DFT results

GGA-PBE run on CoB in Pnma finished: volume = 7.8 Å³ per atom [lab value: volume 7.86 Å³/atom (diffraction)]
TASK run on HfZrGeSiO8 in Pm finished: mean electron effective mass = 0.61 electron masses
PET-OMAD-S+D3(BJ) (machine-learned potential) run on InGa2N3 in Cmc2_1, (100) face, 9.9 Å slab finished: surface energy = 2.14 J/m²
SevenNet-0+D3(BJ) (machine-learned potential) run on Sr2ZrTiO6 in I4/m finished: formation energy = -3.31 eV per atom
GGA-PBEsol run on Ge6S2SeTe3 in P1 finished: theoretical widest gap near the Fermi level = 0.377 eV, theoretical gap between filled and empty levels = 0.377 eV
GGA-PBE run on TiMoCS in P-6m2, (11-20) face, 6.4 Å slab finished: density of states within about 0.2 eV of the Fermi level = 0.612 states/eV per atom
GGA-PBEsol run on Li6TaNb2O6 in P-31m finished: formation energy = -1.79 eV per atom
GGA-PBEsol run on OsS2 in Pnnm, (100) face, 4.5 Å slab finished: surface energy = 2.41 J/m²
GGA-PBE run on ordered Ta0.5Nb0.5P in Imm2 (remark: doubtful: it includes the strain energy of another functional's geometry) finished: formation energy = -0.99 eV per atom
GGA-PBE run on ordered Ta0.5Nb0.5Ga3 in C2/m, (010) face, 9.6 Å slab finished: surface energy = 1.43 J/m²
GGA-PBE run on w-BN, (10-10) face, 8.8 Å slab (remark: doubtful: it includes the strain energy of another functional's geometry) finished: surface energy = 1.96 J/m²
GGA-PBE run on LiTiO2 in I4_1/amd finished: density of states within about 0.4 eV of the Fermi level = 0.320 states/eV per atom
MACE-MPA-0+D3(BJ) (machine-learned potential) run on hexagonal CdTe finished: volume = 35.1 Å³ per atom [lab value: CdTe (F-43m): volume 34.01 Å³/atom (diffraction)]
optB88-vdW run on four-layer hexagonal BaRuO3 finished: density of states within about 0.4 eV of the Fermi level = 0.595 states/eV per atom
GGA-PBE run on β-Li3PO4 in Pmn2_1, neutral missing P atom (VP), 32-atom supercell finished: mean outward shift of the defect site's first shell of neighbours = -0.138 Å, largest shift of a host atom = 0.362 Å
GGA-PBEsol run on HfNbCN in R3m, (11-20) face, 8.0 Å slab (remark: doubtful: it includes the strain energy of another functional's geometry) finished: surface energy = 3.31 J/m²